According to LAK, ordered SnS0.5Se0.5 [R-3m] ((11-20) in-plane biaxial strain of -1%) (remark: doubtful: so small a gap may close between the k-points) has a calculated band gap Eg of 0.04 eV.

At the GFN1-xTB (tight binding) level, ordered NbS1.5Se0.5 [P-3m1] (P-3m1 chemical order, 20% hetero-pairs) shows a density of states N(E) averaged over approximately EF ± 0.4 eV of 1.020 states/eV per atom, a highest zone-center phonon frequency of the computed cell of 346.0 cm^-1 and an energy relative to the P3m1 ordering with 20% unlike pairs of -1.641 meV/atom.

In the lab, Si3N4 (amorphous) at ambient pressure shows a band gap of 5.0 eV (stoichiometric). According to PBE0@PBE, willemite-II trisilicon tetranitride (at 2 gigapascals) has a calculated band gap Eg of 6.25 eV.

At the PBE level, Fe2OF3 [Cmcm] ((001) in-plane biaxial strain of -1%) (remark: not the ground state) shows a density of states N(E) averaged over approximately EF ± 0.4 eV of 0.696 states/eV per atom, a spin polarization near EF of -81.23 %, a largest on-site spin moment of 3.954 Bohr magnetons, an E(ε) − E(0) of 1.447 meV/atom and an average in-plane stress (tensile positive) of -1.519 GPa.

According to SCAN, RuAl2 [I4/mmm] has a volume of 13.7 A^3/atom.

According to PBE, a free-standing 2D crystal of VSn2PtS8 (ε_biax = +0.8% in plane) has a net magnetic moment μ of 0.08 μB per atom.

At the PBE level, SrCaTiO4 [I4mm] shows a volume of 13.3 A^3/atom.

According to PBE, PbSi5C3Ge3 [P3m1] has a density of states N(E) averaged over approximately EF ± 0.4 eV of 0.127 states/eV per atom.

At the GFN1-xTB (tight binding) level, ordered Al0.75In0.25P [P-43m] ((001) in-plane biaxial strain of +0.5%) (remark: without LO-TO splitting) shows a top zone-centre optical mode of 358 cm^-1.

Experiment gives NaGaSi2O6 (C2/c) a = 9.555, b = 8.701, c = 5.269 Å (single crystal, 295 K, single-crystal X-ray diffraction, on the paper's own axes). According to PBE, NaGaSi2O6 clinopyroxene (+0.75% uniaxial strain parallel to [100]) has a lattice parameter a of 9.800 Å, a unit-cell parameter b of 8.815 Å, a c lattice constant of 5.349 Å, a density ρ of 3.707 g/cm³, a mean NN distance of 1.742 Å and a minimum distance from Na to its nearest neighbors of 2.408 Å.

At the LAK level, NbTiS4 [Pmn21] (remark: doubtful: it includes the strain energy of another functional's geometry) shows a formation energy per atom of -1.24 eV/atom.

At the SevenNet-l3i5 (machine-learned potential) level, NiFe [Pm-3m] (remark: doubtful: the cell is unstable against strain in DFT) shows an elastic tensor component C11 of 178.0 GPa, an elastic tensor component C12 of 194.8 GPa and an elastic tensor component C44 of 133.7 GPa.

In experiments on InP (zincblende, F-43m), the band gap is 1.42 eV. At the PBEsol level, InP [R-3m] shows a calculated Eg (direct) of 0.560 eV.

According to PBE, Na2MgMn3O8 [R-3m] (remark: doubtful) has a calculated band gap Eg of 1.10 eV.

At the MACE-MPA-0 (machine-learned potential) level, CdMn5S6 [C2/m] (remark: not the ground state) shows a modulus of rigidity (Hill average) of 20.61 GPa and a Young's modulus E in the Hill approximation of 55.26 GPa.

According to PBEsol, a free-standing 2D crystal of PtSSe (remark: doubtful) has an electron affinity of 4.79 eV.

According to PBE, CdHgSnTe4 [I-4] has a formation energy per atom of -0.33 eV/atom.

According to PBEsol, Ti3Ta2NbC6 [P3m1] ((0001) in-plane biaxial strain of +0.8%) has a lattice parameter a of 3.122 Å, a c lattice constant of 15.05 Å, a density ρ of 8.765 g/cm³, a mean NN distance of 2.189 Å, a minimum distance from Nb to its nearest neighbors of 2.209 Å and a longest Nb–neighbour distance in the first coordination sphere of 2.213 Å.

According to rigid-ion Morse (force field), Ba2ZrTiO6 [P4/mmm] (+0.75% uniaxial strain parallel to [110]) has an E(ε) − E(0) of 0.591 meV/atom and a σ_uniaxial (tensile > 0) of 1.819 GPa.

At the PBE level, ordered AlP0.2As0.8 [R3m] ((0001) in-plane biaxial strain of +3%) shows a lattice parameter a of 4.141 Å, a c lattice constant of 48.56 Å, a density ρ of 3.216 g/cm³, a mean NN distance of 2.465 Å, a minimum distance from P to its nearest neighbors of 2.389 Å and a longest P–neighbour distance in the first coordination sphere of 2.490 Å.

According to EAM (force field), iron palladium [Pm-3m] (remark: not the ground state; without LO-TO splitting) has a top zone-centre optical mode of 226 cm^-1.

At the PET-OMat-S (machine-learned potential) level, molybdenum monocarbide [P63/mmc] shows a volume of 10.5 A^3/atom.

At the r²SCAN level, Zr2OsCo3 [R-3m] shows a density of states N(E) averaged over approximately EF ± 0.2 eV of 0.778 states/eV per atom, a spin polarization near EF of -5.60 % and a largest on-site spin moment of 1.479 Bohr magnetons.

At the PBE level, Cs2TaBiS6 [Fm-3m] shows a density ρ of 4.901 g/cm³, a mean NN distance of 2.727 Å, a lattice parameter a of 10.47 Å and a ⟨d⟩ from the Bi site to its 6 NNs of 2.801 Å.

According to PBE, dimanganese phosphide [P-62m] has a formation energy per atom of -0.54 eV/atom.

Measurements on unstrained YOs2 (C14, P63/mmc) find a band gap of 0 eV (a metal, no gap). According to r²SCAN, C14 YOs2 [P63/mmc] (-4.5% biaxial strain in the (0001) plane) has a calculated band gap Eg of 0.00 eV.

At the PBE level, Tl2In2IClBr2 [P4mm] shows a volume of 35.3 A^3/atom.

In the lab, V2O5 (Pmmn) at ambient pressure shows an electronic permittivity of 4 and a refractive index of 2.42. According to PBE+D3(BJ), α-divanadium pentoxide [Pmmn] (at 0.5 gigapascals) has a wavenumber of the lowest-lying optical phonon at the Brillouin zone centre (negative if imaginary) of 67.33 cm^-1, a relative permittivity εr (electronic contribution, averaged over directions) of 5.692 and a polarization-averaged long-wavelength refractive index of 2.386.

At the r²SCAN level, SnGeSi2O8 [Imm2] (+1% uniaxial strain parallel to [010]) shows a longest Ge–neighbour distance in the first coordination sphere of 1.926 Å and a mean lateral strain ε_lat of -0.089 %.

According to LDA, K4CuCrS4 [I222] has a net magnetic moment μ of 0.30 μB per atom.

According to r²SCAN, W2Ta3 [Fmmm] (using the W2Mo3 cell parameters) has a mean NN distance of 2.697 Å and a ⟨d⟩ from the Ta site to its 8 NNs of 2.752 Å.

According to PBE+D2, Cd2PI [R3m] (+1.5% biaxial strain in the (0001) plane) has a calculated band gap Eg of 0.15 eV.